monoclinic WAlO4 (space group C2/m), ε_biax = -1% in the (001) plane by DFT (PBEsol) => average volume per atom 9.8 Å³/atom; vs expt.: unstrained WAlO4 (C2/m): volume 9.78 Å³/atom (diffraction)
orthorhombic La4Pt2Zn3Ag3 (space group Fmm2) by PET-OMAD-S (machine-learned potential) (remark: doubtful: it relaxed to a cell whose proportions differ from the given one's by over 8%) => average volume per atom 22.2 Å³/atom
lautite (CuAsS) (space group Pnma) by HSE06 hybrid DFT => average volume per atom 19.6 Å³/atom; vs expt.: volume 19.37 Å³/atom (diffraction)
trigonal GeAlSbSe (space group P3m1) by DFT-LDA => average volume per atom 26.4 Å³/atom
SiO2 (space group I-42d) by PET-MAD-S 1.6+D3(BJ) (machine-learned potential) => average volume per atom 14.6 Å³/atom; vs expt.: SiO2 (P3221): volume 12.55 Å³/atom (diffraction)
tetragonal KMgBi (space group P4/nmm) by DFT-LDA => average volume per atom 31.7 Å³/atom
RuCu3Al2 (space group Cmmm) by r2SCAN meta-GGA => average volume per atom 12.8 Å³/atom
Ni3In (space group P63/mmc) by HSE06 hybrid DFT (remark: doubtful) => average volume per atom 13.1 Å³/atom
Li2CuPS4 (space group I-4) by HSE06 hybrid DFT => average volume per atom 18.8 Å³/atom
monoclinic Y3LuCo4 (space group Cm), external pressure of 2.5 GPa by PET-MAD-S 1.6 (machine-learned potential) => average volume per atom 19.1 Å³/atom
tetragonal Bi3O4Br (space group P4/mmm) by r2SCAN meta-GGA => average volume per atom 18.2 Å³/atom; vs expt.: Bi3O4Br (Pnna): volume 19.23 Å³/atom (diffraction)
V4AgAlC2 (space group P-6m2) by r2SCAN meta-GGA => average volume per atom 12.2 Å³/atom
Ag2ZnSnS4 (space group I-42m) by PET-OMAD-S (machine-learned potential) => average volume per atom 22.3 Å³/atom
orthorhombic KCa2TaO5 (space group Immm) by DFT-LDA => average volume per atom 13.8 Å³/atom
hexagonal TaPdGe (space group P-6m2) by SCAN (remark: doubtful: the cell isn't fully relaxed) => average volume per atom 15.4 Å³/atom
orthorhombic InGaTe3 (space group Cmc2_1) by rVV10 => average volume per atom 33.5 Å³/atom